Computed values

When ordered Mg0.4Cd0.2Zn0.4O (No. 160) is calculated with r²SCAN, the lattice parameter a is 3.277 Å, the unit-cell parameter c is 40.80 Å, the mass per unit volume is 4.879 g/cm^3, the mean nearest-neighbor separation is 1.981 Å, the distance from oxygen to the closest atom in its first coordination shell is 1.945 Å and the longest O–neighbour distance in the first coordination sphere is 2.210 Å.
When zinc-blende Si0.5Ge0.5 is calculated with MACE-MPA-0 (machine-learned potential), the Voigt–Reuss–Hill shear modulus is 42.90 GPa, the E_VRH is 108.1 GPa, the total-energy difference E − E_P-3m1 is 5.07 meV/atom, the polycrystalline Poisson's ratio ν (Hill average) is 0.260, the hardness (Vickers, empirical estimate) is 6.478 GPa and the polycrystalline P-wave velocity is 5.862 km s⁻¹.
We ran DFT-LDA on Pb2HfTiO6 (P4mm) (+1.5% biaxial strain in the (001) plane) and found that its lattice parameter a is 5.670 Å, its unit-cell parameter c is 4.083 Å, its mass per unit volume is 9.319 g/cm^3, its mean nearest-neighbor separation is 2.043 Å, its distance from oxygen to the closest atom in its first coordination shell is 1.768 Å and its longest O–neighbour distance in the first coordination sphere is 2.111 Å.
We ran GGA-PBEsol on the titanium vanadium carbide TiVC2 (No. 166) and found that its average DOS within approximately ±0.4 eV of the Fermi level is 0.417 states/eV per atom.
When the cadmium bismuth bromide Cd2BiBr (No. 187) is calculated with DFT-LDA, the density of states at the Fermi level is 0.469 states/eV per atom and the Fermi-surface average of vF is 6.231 10⁵ m/s.
We ran GGA-PBEsol on Cd4As2Se (No. 187) and found that its mean atomic volume is 28.8 Å³ per atom.
We ran GGA-PBEsol on intermetallic NiRu2Co (No. 187) (on the lattice of MoRu2Co) and found that its mean nearest-neighbor separation is 2.597 Å and its average nearest-neighbor distance at the 12-coordinate Ni site is 2.669 Å.
When BaTiO2S (Pmm2) (-0.8% biaxial strain in the (010) plane) is calculated with r²SCAN, the computed E_gap is 1.84 eV.
When FeBa2Si2O7 (P-421m) is measured, a = 8.326, c = 5.34 Å (300 K, powder XRD). When FeBa2Si2O7 (No. 113) is calculated with PBE+U, the lattice parameter a is 8.409 Å and the unit-cell parameter c is 5.407 Å.
When ordered Zr0.25Ti0.75O2 (No. 71) (-1% biaxial strain in the (001) plane) is calculated with PET-OMat-S (machine-learned potential), the mean atomic volume is 11.1 Å³ per atom.
When intermetallic CoCu (No. 166) is calculated with EAM (force field), the Voigt–Reuss–Hill shear modulus is 61.05 GPa, the E_VRH is 159.9 GPa, the total-energy difference E − E_Cmmm is -42.78 meV/atom, the polycrystalline Poisson's ratio ν (Hill average) is 0.310, the polycrystalline P-wave velocity is 4.995 km s⁻¹ and the vt (polycrystal) is 2.621 km s⁻¹.
We ran DFT-LDA on NbWCrN3 (P3m1) (remark: not the ground state; doubtful) and found that its average DOS within approximately ±0.2 eV of the Fermi level is 0.614 states/eV per atom.
When ordered InTe0.125S0.125Se0.75 (No. 160) (-1% biaxial strain in the (0001) plane) is calculated with HSE06@PBE, the computed E_gap is 1.11 eV.
As measured, CdS (F-43m) has a volume of 24.81 Å³/atom (diffraction). When the cadmium sulfide CdS (No. 194) is calculated with SevenNet-0 (machine-learned potential), the mean atomic volume is 21.1 Å³ per atom.
We ran GGA-PBE on Zr2Si3C2Ge3 (R3m) and found that its ΔHf is 0.17 eV atom⁻¹.
In experiments on HfN (Fm-3m), the volume is 11.53 Å³/atom (diffraction). When rock-salt HfN (Fm-3m) is calculated with rSCAN, the mean atomic volume is 11.4 Å³ per atom.
When MoNbCN (No. 156) is calculated with GGA-PBE, the ρ0λ within the basal plane is 20.57 10⁻¹⁶ Ω m² and the ρλ along the c-axis is 22.20 10⁻¹⁶ Ω m².
When CSiO4 (P21) is calculated with revPBE, the electron band mass is 0.59 m_e.
When BaCd2As2 (P-3m1) is measured, a = 4.513, c = 7.674 Å. When CaAl2Si2-type BaCd2As2 (P-3m1) is calculated with GGA-PBE, the mass per unit volume is 6.038 g/cm^3, the mean nearest-neighbor separation is 2.886 Å, the lattice parameter a is 4.582 Å, the unit-cell parameter c is 7.744 Å and the average nearest-neighbor distance at the 4-coordinate As site is 2.794 Å.
We ran r²SCAN on Co6ZrGe3Si3 (No. 187) and found that its mean atomic volume is 12.3 Å³ per atom.
When ZrSiO4 (No. 216) (on the lattice of TiSiO4) is calculated with GGA-PBE, the lowest optical-branch frequency at the BZ center (negative for an imaginary mode) is -228.3 cm^-1.
When the zirconium phosphide ZrP2 (No. 191) (on the lattice of YP2) is calculated with GGA-PBEsol, the average DOS within approximately ±0.2 eV of the Fermi level is 0.548 states/eV per atom and the Fermi-surface average of vF is 7.336 10⁵ m/s.
When ordered CsTa0.5Nb0.5O3 (No. 225) is calculated with MACE-MPA-0 (machine-learned potential), the lowest optical-branch frequency at the BZ center (negative for an imaginary mode) is -308.2 cm^-1.
When ordered Mg0.75Zn0.25Se (No. 166) is calculated with GGA-PBEsol, the mean atomic volume is 19.8 Å³ per atom.